Computed values

- yttrium niobate (space group P21/c): GGA-PBEsol (remark: doubtful: it includes the strain energy of another functional's geometry) formation enthalpy -3.10 eV per atom
- high tridymite (silica): Vashishta (force field) average volume per atom 17.1 Å³/atom [expt.: volume = 15.23 Å³/atom (diffraction)]
- Sr2HfRuO6 (space group P4/mmm): MACE-MPA-0 (machine-learned potential) (remark: not the ground state; without LO-TO splitting) top zone-centre optical mode 710 1/cm
- ordered MgS0.5Se0.5 (space group P-4m2), (001) biaxial strain, ε = -2%: DFT-LDA average ε∞ 4.477, direction-averaged n(0) 2.116, optical birefringence (extraordinary minus ordinary) 0.007
- Mg3SSe2 (space group I-4m2): GGA-PBE static dielectric constant 7.1
- ReMoO6 (space group P2/m): GGA-PBE electronic DOS in a window of about ±0.4 eV centered on the Fermi energy 0.221 states/eV per atom
- intermetallic AlCu (space group R-3m), same cell size and shape as PtCu: GGA-PBE resistivity–mean free path product in the basal plane 8.653 10⁻¹⁶ Ω m², ρ0λ along c 7.245 10⁻¹⁶ Ω m²
- Al3La3N2O6 (space group Cm), under uniaxial strain of -3% in the [010] direction: GGA-PBEsol largest La–ligand distance in the first coordination shell 2.687 angstrom, average transverse strain 0.850 %
- CCd2K4S2 (space group P4/mmm): GGA-PBE electronic DOS in a window of about ±0.2 eV centered on the Fermi energy 0.552 states/eV per atom
- Tl2GeCl3I3 (space group R3m), +3% biaxial strain in the (0001) plane: rev-vdW-DF2 unit-cell edge length a 7.831 angstrom, unit-cell edge length c 17.24 angstrom, crystal density 5.269 g/cc, ⟨dNN⟩ 2.735 angstrom, shortest Ge–X distance (X in the first shell) 2.334 angstrom, largest Ge–ligand distance in the first coordination shell 2.334 angstrom
- barium aluminum arsenide Ba3AlAs3 (space group Cmce): GGA-PBEsol electron effective mass 0.63 mₑ
- intermetallic CoNiCu (space group Imm2): PET-OMat-S (machine-learned potential) formation enthalpy 0.09 eV per atom